Calculated properties

GGA-PBEsol run on MnP-type NiSi (Pnma) finished: cell length a = 5.113 angstrom, b-axis length = 3.355 angstrom, c-axis length = 5.503 angstrom, calculated density = 6.105 g/cm^3, mean nearest-neighbour distance = 2.264 angstrom, separation of the closest pair of atoms = 2.264 angstrom [experiment: a = 5.15, b = 3.35, c = 5.6 Å (powder, X-ray diffraction, on the paper's own axes), density = 5.97 g/cm³ (orthorhombic, calculated from X-ray lattice constants)]